DFT results

Crystal, Space group, Theory, Remark, Energy of formation [eV per atom], experiment
Na2SnH6, Fm-3m, DFT (PBEsol), -, 0.12, -
SnGe7, P-4m2, optB86b-vdW, -, 0.02, -
VAl, Cmmm, DFT (PBEsol), -, -0.22, -
Nb2RuCo, P4/mmm, RPA@r2SCAN, -, -0.09, -
AlO8ScTa2, Imm2, MS2, doubtful: it includes the strain energy of another functional's geometry, -3.04, -
MoNbSi, Fmmm, r2SCAN+SOC, -, -0.46, -
TiAu2, I4/mmm, r2SCAN meta-GGA, -, -0.48, -
RbAlSi, P-6m2, DFT (PBEsol), -, 0.01, -
Ga3Al3N4As2, P3m1, PET-OMat-S (machine-learned potential), -, -0.42, -
AlLiSe4Zn2, I-4, r2SCAN+D3(BJ), -, -1.03, -
B5N2PAs2, R3m, PET-OMAD-S (machine-learned potential), -, -0.10, -
BLiO4Si, I-4, MACE-MPA-0+D3(BJ) (machine-learned potential), -, -2.78, -
Ag3AuSe2, R-3c, WC, doubtful: it includes the strain energy of another functional's geometry, 0.02, "Ag3AuSe2 (I4132): formation enthalpy = -77 kJ/mol (at 298 K, by galvanic cell measurements)"
Hf2S4Se2Ti, P-3m1, PET-OMat-S (machine-learned potential), doubtful: it includes the strain energy of another functional's geometry, -1.37, -
BrLi4N, R-3m, DFT-LDA, -, -0.97, -
Pb3Se4Zn, I-42m, MS-B86bl, -, -0.34, -
GaK2Se6Tl, Cm, DFT-LDA, -, -0.49, -
Fe6BSi2, P-62m, DFT (PBEsol), -, -0.41, -
Bi4O4Se3, Amm2, r2SCAN+D3(BJ), doubtful: it includes the strain energy of another functional's geometry, -0.94, -
AgF8Sr2Y, I4/mmm, HSE06 hybrid DFT, -, -3.68, -
CN4Rb4Si, C2/m, PET-MAD-S 1.6 (machine-learned potential), -, -0.40, -
PtRhSi, F-43m, DFT (PBEsol), -, -0.83, -
Cu3Mo3Rh2, Amm2, PET-MAD-S 1.6 (machine-learned potential), doubtful: it relaxed to a cell whose proportions differ from the given one's by over 8%, 0.18, -
Al2LiMg3Zn6, R3m, DFT (PBEsol), -, -0.11, -
Al4Ge2Y3, P-62m, SCAN+rVV10, -, -0.66, -
Ba5N2S2, C2/m, mBEEF, -, -1.33, -
AlBi7Ga6, R3m, DFT-LDA, -, 0.01, -
CuGaY2, Fm-3m, r2SCAN meta-GGA, -, -0.48, -
O4ScTa, P21/c, DFT (PBEsol), -, -3.24, -
SbO2, C2/m, DFT (PBEsol), doubtful: it includes the strain energy of another functional's geometry, -0.86, "SbO2 (Pna21): formation enthalpy = -453.6 kJ/mol (298 K, Kubaschewski thermochemical tables)"
ZrV2C2, Immm, r2SCAN meta-GGA, -, -0.79, -
RbScTe2, P63/mmc, MS2, -, -1.33, -